DFT results

- ordered CdS0.2Te0.8 (R3m, no. 160): HSEsol computed minimum direct band gap 0.984 eV
- CdZn2S2Te (P3m1, no. 156): HISS computed minimum direct band gap 1.511 eV, hole eff. mass (directional harmonic avg.) 0.310 m₀
- silver cadmium gallium selenide (AgCd2GaSe4) (I-42m, no. 121), (100)-oriented surface, 9.0 Å thin film: HISS computed minimum direct band gap 2.385 eV [measured: bulk AgCd2GaSe4 (Pmn21): band gap = 1.7 eV (293 K, optical absorption edge)]
- LaPTe (Pnma, no. 62), (010)-oriented surface, 8.0 Å thin film: optPBE-vdW computed minimum direct band gap 0.247 eV
- yttrium scandium antimonide (YScSb2), (001) thin film, film thickness ~8 Å, {110}-oriented with respect to the parent cubic axes, As in place of the outermost Sb: DFT-HSE06 computed minimum direct band gap 0.946 eV
- Li2BaGeO4 (I-42m, no. 121): GW (G0W0@r²SCAN) computed minimum direct band gap 6.208 eV
- gallium aluminum nitride (GaAl2N3) (Cc, no. 9), (010)-oriented surface, 4.7 Å thin film: DFT-HSE06 computed minimum direct band gap 2.773 eV [measured: GaAl2N3 (alloy, P63mc): band gap = 4.87 eV (film, optical transmittance and reflectance)]
- ordered Ga0.25Al0.75As0.5Sb0.5 (P3m1, no. 156): LAK computed minimum direct band gap 0.380 eV
- magnesium telluride (MgTe) (R-3m, no. 166): GW (G0W0@r²SCAN) computed minimum direct band gap 3.605 eV [measured: MgTe (zincblende, F-43m): band gap = 3.4 eV (direct, low temperature)]
- Sc2Ga3AlN6 (C2/m), (100) surface, 4.5 Å film: GW (G0W0@PBEsol) computed minimum direct band gap 1.295 eV
- cesium magnesium iodide (Cs2MgI4) (I4/mmm, no. 139), (100)-oriented surface, 11.6 Å thin film: DFT-HSE06 computed minimum direct band gap 3.891 eV
- potassium thorium gold telluride (K2ThAu2Te4) (C2/m, no. 12), (100)-oriented surface, 8.1 Å thin film: HSEsol computed minimum direct band gap 1.093 eV
- lithium platinum bromide (Li2PtBr6) (P-31m, no. 162), two-dimensional structure, 3-layer slab: r²SCAN+D3(BJ) computed minimum direct band gap 1.970 eV
- CuFe2S3 (Pnma), (010) surface, 4.8 Å film: HISS (remark: doubtful) computed minimum direct band gap 0.643 eV
- Sn3Ge2Si (I-4m2, no. 119), (100)-oriented surface, 8.6 Å thick hydrogen-passivated film: DFT-PBEsol computed minimum direct band gap 0.822 eV
- copper mercury indium selenide (CuHg2InSe4) (Cm, no. 8), (010)-oriented surface, 10.5 Å thin film: PBEsol+D3 computed minimum direct band gap 0.485 eV
- B3PAsSb (Cm, no. 8): GLLB-SC computed minimum direct band gap 1.419 eV
- InPbClI2 (Cmcm, no. 63): N12-SX computed minimum direct band gap 2.897 eV
- Sr2Sn, (001) film, about 10 Å thick, with Ba for the outermost Sr: HISS computed minimum direct band gap 0.482 eV
- ordered K0.5Li0.5CuBr2 (I222, no. 23), (001)-oriented surface, 8.3 Å thin film: DFT-PBEsol computed minimum direct band gap 2.380 eV
- Cd2HgS2Se (Imm2, no. 44), (010)-oriented surface, 4.2 Å thin film: DFT-PBEsol computed minimum direct band gap 1.575 eV
- LiAlSe2 (Pna21), (010) surface, 12.4 Å film: HSEsol computed minimum direct band gap 3.924 eV [measured: bulk LiAlSe2 (Pna21): band gap = 3.6 eV (powder, optical band gap)]
- ordered Mg0.25Zn0.75Se0.75Te0.25 (R3m, no. 160): rMS-RPBEl computed minimum direct band gap 0.995 eV
- ZrSHBr (R3m): HSEsol computed minimum direct band gap 2.940 eV
- rubidium gold sulfide (RbAuS2) (Cmcm, no. 63), (100)-oriented surface, 14.2 Å thin film: DFT-HSE06 computed minimum direct band gap 1.953 eV
- LiSb3O4Cl2 (Amm2, no. 38), (110)-oriented surface, 3.7 Å thin film: HISS computed minimum direct band gap 4.413 eV
- YAgOSe (R-3m, no. 166), (11-20)-oriented surface, 7.9 Å thin film: DFT-HSE06 computed minimum direct band gap 2.068 eV
- Pb2HgO2Cl2 (C2/m): r²SCAN+rVV10 computed minimum direct band gap 2.711 eV
- GaAlSeS (P3m1): DFT-r2SCAN computed minimum direct band gap 2.456 eV
- HfZrTi2S8 (C2/m), sheet, 1 layer: rVV10 computed minimum direct band gap 0.503 eV
- AgBi2S3F (P21/m): HSEsol+SOC computed minimum direct band gap 1.367 eV
- TeSe2 (R-3m, no. 166): HSE06+D3 computed minimum direct band gap 0.621 eV